Computed values

tetragonal Ba2Mg2BiSbH2 in P4mm, (1+1) SL / HSE06 hybrid DFT / atomic volume 26 Å³ per atom
CaZnOS in P63mc / HSE06 hybrid DFT / atomic volume 18 Å³ per atom
NbMo2Co3 in P-6m2 / MACE-MPA-0 (machine-learned potential) / atomic volume 14 Å³ per atom
monoclinic Ag2Cd2InGa in Pm / MACE-MPA-0 (machine-learned potential) / atomic volume 21 Å³ per atom
AuInGeS4 in I-4 / SevenNet-l3i5 (machine-learned potential) / atomic volume 24 Å³ per atom
Heusler TiCo2Sn in Fm-3m / SOGGA / atomic volume 13 Å³ per atom; vs expt.: volume = 13.96 Å³/atom (diffraction)
monoclinic Hf2SiGeO8 in P2/c, (2+2) SL / MACE-MPA-0 (machine-learned potential) / atomic volume 11 Å³ per atom
monoclinic HfZrTi2Te8 in P2/m, (1+1) SL / rev-vdW-DF2 / atomic volume 28 Å³ per atom
tetragonal MnFeNi4GaSi in P4/mmm, (3+3) SL / MACE-MPA-0 (machine-learned potential) / atomic volume 12 Å³ per atom
monoclinic ZrSnPt2S2Se6 in Pm, (1+1) SL / rev-vdW-DF2 / atomic volume 23 Å³ per atom
montroydite (mercuric oxide) / r²SCAN+D3(BJ) / atomic volume 16 Å³ per atom; vs expt.: volume = 16.07 Å³/atom (diffraction)
orthorhombic GdYRu2Pd2 in Pmma, (2+2) SL / PET-OMat-S (machine-learned potential) / atomic volume 19 Å³ per atom
hexagonal LuNi2Sb in P63/mmc / GGA-PBEsol / atomic volume 16 Å³ per atom
monoclinic MoWFe6 in C2/m, (2+2) SL / GGA-PBEsol / atomic volume 12 Å³ per atom
tetragonal GeSiC in I-4m2 / PET-OMat-S (machine-learned potential) / atomic volume 14 Å³ per atom
orthorhombic Mg2Zn2SSe3 in Fmm2, (3+3) SL / PET-OMAD-S+D3(BJ) (machine-learned potential) / atomic volume 23 Å³ per atom